Computed values

Task: estimate the r²SCAN+D3(BJ) result for I substituting for At in BiSAt (P21/m) (1 in 8).
Answer: lattice constant a 7.058 Å, lattice constant b 4.193 Å, lattice constant c 7.390 Å, mean distance from the doped site to its 3 nearest neighbours 3.283 Å and change in volume per atom -0.514 %

Task: estimate the PBEsol result for substitutional bismuth on the vanadium site in Zr<sub>3</sub>VN<sub>4</sub> (R-3m) (on 1 of 4 sublattice sites).
Answer: lattice constant a 3.207 Å, lattice constant c 30.98 Å, mean distance from the doped site to its 6 nearest neighbours 2.328 Å and change in volume per atom 4.996 %

Q: What does HSE06 give for Ba<sub>2</sub>HfO<sub>4</sub> (I4/mmm) (remark: doubtful: two programs disagree under PBEsol)?
A: The lattice constant a is 4.149 Å.

Task: estimate the r2SCAN result for Sc<sub>5</sub>As<sub>4</sub>Se (I4/m).
Answer: lattice constant a 8.653 Å, lattice constant c 5.471 Å, density 4.893 g/cm³, mean distance to the nearest neighbour 2.701 Å and mean distance from As to its 6 nearest neighbours 2.727 Å

Q: What does r2SCAN give for substitutional phosphorus on the selenium site (site 1 of 8) in a sheet of HfTa<sub>2</sub>TiSe<sub>8</sub> (on 1 of 32 sublattice sites)?
A: The lattice constant a is 3.596 Å, the lattice constant b is 12.47 Å, the height between the outermost atoms is 3.567 Å, the mean distance from the doped site to its 3 nearest neighbours is 2.439 Å and the change in area per atom is 0.494 %.

Q: What does r2SCAN give for substitutional iron on the copper site (6-fold site) in Ti<sub>3</sub>Cu<sub>3</sub>O (Fd-3m) (on 1 of 12 sublattice sites)?
A: The lattice constant a is 11.17 Å, the mean distance from the doped site to its 6 nearest neighbours is 2.442 Å and the change in volume per atom is 0.528 %.

Task: estimate the r²SCAN+D3(BJ) result for Ti2BrI5 (Amm2).
Answer: lattice constant a 6.607 Å, lattice constant b 12.37 Å and lattice constant c 6.996 Å

Task: estimate the r2SCAN result for ScZr2PdCu2Al3 (Amm2).
Answer: lattice constant a 4.055 Å, lattice constant b 11.37 Å and lattice constant c 6.607 Å

Q: What does r2SCAN give for HfZr<sub>3</sub>MoC<sub>5</sub> (R3m)?
A: The lattice constant a is 3.267 Å and the lattice constant c is 39.98 Å.

Task: estimate the r2SCAN result for Fe<sub>3</sub>InSn<sub>2</sub> (Cmmm) (remark: not the ground state).
Answer: lattice constant a 5.312 Å, lattice constant b 9.205 Å, lattice constant c 4.455 Å, density 7.925 g/cm³, mean distance to the nearest neighbour 2.672 Å and mean distance from Sn to its 6 nearest neighbours 2.704 Å

Task: estimate the r2SCAN result for Si substituting for Al (site 2 of 3) in Sr2AuAg3Al4 (C222) (1 in 12).
Answer: lattice constant a 6.305 Å, lattice constant b 6.298 Å, lattice constant c 10.93 Å, mean distance from the doped site to its 4 nearest neighbours 2.631 Å and change in volume per atom -0.578 %

Task: estimate the r2SCAN result for Mg<sub>3</sub>GaSn<sub>4</sub> (Pmmm) (remark: doubtful: the k-mesh, or the interpolation on it, may be too coarse).
Answer: lattice constant a 4.302 Å, lattice constant b 4.391 Å and lattice constant c 9.875 Å

Q: What does r2SCAN give for substitutional potassium on the tantalum site in TaSi<sub>2</sub> (P3<sub>2</sub>12) (on 1 of 9 sublattice sites)?
A: The lattice constant a is 4.815 Å, the lattice constant c is 6.710 Å, the mean distance from the doped site to its 10 nearest neighbours is 2.833 Å and the change in volume per atom is 3.986 %.

Task: estimate the PBEsol result for substitutional copper on the lithium site in perovskite LiEuH<sub>3</sub> (on 1 of 7 sublattice sites).
Answer: lattice constant a 3.653 Å, mean distance from the doped site to its 6 nearest neighbours 1.765 Å and change in volume per atom -0.020 %

Task: estimate the HSE06 result for Sn<sub>2</sub>Bi<sub>3</sub>InSe<sub>8</sub> (C2/m).
Answer: lattice constant a 13.79 Å, lattice constant b 4.119 Å, lattice constant c 15.64 Å and β of the conventional cell 113.5 °
Experiment gives it a = 13.557, b = 4.13, c = 15.252 Å (single crystal, single-crystal X-ray diffraction, on the paper's own axes).

Task: estimate the PBEsol result for CsGdCdSe<sub>3</sub> (Cmcm).
Answer: lattice constant a 4.255 Å, lattice constant b 15.84 Å and lattice constant c 11.04 Å
Experimentally, it has a = 4.278, b = 15.832, c = 11.155 Å (153 K, diffraction, on the paper's own axes).

Task: estimate the r2SCAN result for substitutional bismuth on the antimony site in Y<sub>3</sub>Cu<sub>3</sub>Sb<sub>4</sub> (I-43d) (on 1 of 16 sublattice sites).
Answer: lattice constant a 9.582 Å, mean distance from the doped site to its 3 nearest neighbours 2.723 Å and change in volume per atom 0.442 %

Q: What does r2SCAN give for substitutional nitrogen on the sulfur site (site 4 of 5) in Sn<sub>2</sub>Mo<sub>2</sub>S<sub>7</sub>Te (Cm) (on 1 of 28 sublattice sites)?
A: The lattice constant a is 12.92 Å, the lattice constant b is 6.971 Å, the lattice constant c is 7.515 Å, the mean distance from the doped site to its 2 nearest neighbours is 1.919 Å and the change in volume per atom is -0.852 %.

Task: estimate the PBEsol result for ordered Ge<sub>0.25</sub>Si<sub>0.75</sub> (Pm).
Answer: lattice constant a 6.693 Å, lattice constant b 3.867 Å and lattice constant c 12.77 Å

Q: What does r2SCAN give for Ga<sub>6</sub>AlBAs<sub>8</sub> (Pm)?
A: The lattice constant a is 6.822 Å, the lattice constant b is 3.936 Å and the lattice constant c is 13.05 Å.

Task: estimate the r2SCAN result for Ti substituting for Bi in Ba2AlBiO6 (Fm-3m) (1 in 4).
Answer: lattice constant a 8.080 Å, mean distance from the doped site to its 6 nearest neighbours 2.025 Å and change in volume per atom -1.875 %

Task: estimate the r2SCAN result for substitutional nickel on the palladium site (4-fold site) in La<sub>2</sub>Pd<sub>3</sub>CuAl<sub>4</sub> (P-4m2) (on 1 of 12 sublattice sites).
Answer: lattice constant a 4.389 Å, lattice constant c 10.07 Å, mean distance from the doped site to its 4 nearest neighbours 2.401 Å and change in volume per atom -0.675 %

Task: estimate the r2SCAN result for Ba<sub>2</sub>LaHfO<sub>6</sub> (C2/m).
Answer: lattice constant a 10.64 Å, lattice constant b 6.149 Å and lattice constant c 6.225 Å

Task: estimate the r²SCAN+rVV10 result for substitutional manganese on the tantalum site (site 1 of 2) in 6R-TaS<sub>2</sub> (R3m) (on 1 of 8 sublattice sites).
Answer: lattice constant a 3.365 Å and mean distance from the doped site to its 6 nearest neighbours 2.429 Å

Task: estimate the r2SCAN result for substitutional rhenium on the nickel site in B2 NiAl (Pm-3m) (on 1 of 16 sublattice sites).
Answer: lattice constant a 2.879 Å, mean distance from the doped site to its 8 nearest neighbours 2.538 Å and change in volume per atom 1.683 %

Task: estimate the r2SCAN result for Te substituting for Si in hexagonal diamond Si (P63/mmc) (1 in 72).
Answer: lattice constant a 3.855 Å, lattice constant c 6.321 Å, mean distance from the doped site to its 4 nearest neighbours 2.641 Å and change in volume per atom 0.775 %

Task: estimate the PBEsol result for Co<sub>6</sub>Cu (C2/m).
Answer: lattice constant a 8.167 Å, lattice constant b 2.462 Å, lattice constant c 7.373 Å, density 9.392 g/cm³, mean distance to the nearest neighbour 2.431 Å and β of the conventional cell 95.70 °

Task: estimate the r²SCAN+D3(BJ) result for Se substituting for S (site 4 of 5) in ZrMo3S5Te3 (P3m1) (1 in 20).
Answer: lattice constant a 3.349 Å, lattice constant c 26.26 Å, mean distance from the doped site to its 3 nearest neighbours 2.608 Å and change in volume per atom 0.381 %

Q: What does r2SCAN give for In<sub>4</sub>Ga<sub>2</sub>P<sub>3</sub>Sb<sub>3</sub> (C2)?
A: The lattice constant a is 18.09 Å, the lattice constant b is 6.113 Å and the lattice constant c is 6.070 Å.

Task: estimate the PBEsol result for AgCu<sub>2</sub> (C2/m).
Answer: lattice constant a 3.928 Å, lattice constant b 3.921 Å and lattice constant c 15.46 Å

Task: estimate the r²SCAN+D3(BJ) result for substitutional hafnium on the niobium site (site 2 of 2) in PtTiNb<sub>2</sub>S<sub>8</sub> (P3m1) (on 1 of 8 sublattice sites).
Answer: lattice constant a 3.440 Å, lattice constant c 22.74 Å, mean distance from the doped site to its 6 nearest neighbours 2.515 Å and change in volume per atom 0.713 %

Task: estimate the r2SCAN result for substitutional niobium on the zinc site (site 2 of 4) in 8H-ZnS (P6<sub>3</sub>mc) (on 1 of 24 sublattice sites).
Answer: lattice constant a 3.822 Å, lattice constant c 24.99 Å, mean distance from the doped site to its 4 nearest neighbours 2.421 Å and change in volume per atom 0.978 %